DFT results

Pt2Ge3 in Pnma was studied in r2SCAN meta-GGA, where its dν/dP of the highest-wavenumber mode equals 3.6 cm-1/GPa, its −d ln ω_max/d ln V equals 1.83, its minimum mode Grüneisen parameter γ_min (ω ≥ 50 cm-1) equals 1.1 and its volumetric elastic modulus equals 130 GPa.

Within r2SCAN meta-GGA, β-YAl3 in R-3m is found to have a dν/dP of the highest-wavenumber mode of 2.5 cm-1/GPa, a −d ln ω_max/d ln V of 0.59, a minimum mode Grüneisen parameter γ_min (ω ≥ 50 cm-1) of 0.59 and a volumetric elastic modulus of 75 GPa.

Within r2SCAN meta-GGA, K2Pd3S4 in Fddd is found to have a dν/dP of the highest-wavenumber mode of 5.4 cm-1/GPa, a −d ln ω_max/d ln V of 0.38, a minimum mode Grüneisen parameter γ_min (ω ≥ 50 cm-1) of 0.0 and a volumetric elastic modulus of 25 GPa.

ε-Ag3Sn in Pmmn was studied in r2SCAN meta-GGA, where its dν/dP of the highest-wavenumber mode equals 4.5 cm-1/GPa, its −d ln ω_max/d ln V equals 2.60, its minimum mode Grüneisen parameter γ_min (ω ≥ 50 cm-1) equals 2.4 and its volumetric elastic modulus equals 89 GPa.

SrRu4Sb12 in Im-3 was studied in r2SCAN meta-GGA, where its dν/dP of the highest-wavenumber mode equals 5.1 cm-1/GPa, its −d ln ω_max/d ln V equals 2.32, its minimum mode Grüneisen parameter γ_min (ω ≥ 50 cm-1) equals 0.0 and its volumetric elastic modulus equals 100 GPa.

YGaTe3 in Ama2 was studied in r2SCAN+rVV10, where its dν/dP of the highest-wavenumber mode equals 4.2 cm-1/GPa, its −d ln ω_max/d ln V equals 0.31, its minimum mode Grüneisen parameter γ_min (ω ≥ 50 cm-1) equals -0.4 and its volumetric elastic modulus equals 17 GPa.

Within r2SCAN meta-GGA, CaCu6O8 in Fm-3m is found to have a dν/dP of the highest-wavenumber mode of 6.9 cm-1/GPa, a −d ln ω_max/d ln V of 1.71, a minimum mode Grüneisen parameter γ_min (ω ≥ 50 cm-1) of -0.5 and a volumetric elastic modulus of 140 GPa.

Within r2SCAN+rVV10, hexagonal boron nitride is found to have a dν/dP of the highest-wavenumber mode of 4.5 cm-1/GPa, a −d ln ω_max/d ln V of 0.12, a minimum mode Grüneisen parameter γ_min (ω ≥ 50 cm-1) of -0.36 and a volumetric elastic modulus of 35 GPa. Experimentally, it has a bulk modulus of 25.6 GPa (hexagonal layered, AA' stacking).